We ran DFT-LDA on SbInS2 (P-6m2) and found that its calculated energy band gap is 0.00 eV. When ordered ZnSe0.75Te0.25 (Cm) (uniaxial [010] strain of +2%) is calculated with HSE06@PBE, the calculated energy band gap is 1.73 eV. We ran r²SCAN on B2 MgSc (Pm-3m) (on the lattice of MgLu) and found that its calculated energy band gap is 0.00 eV. We ran B3LYP on MoSSe (P-6m2) ((0001) biaxial strain, ε = -0.75%) and found that its calculated energy band gap is 1.73 eV. In experiments on MoSSe (P3m1), the optical gap is 1.78 eV (film, 1 layer, 0 K, photoluminescence of the neutral exciton).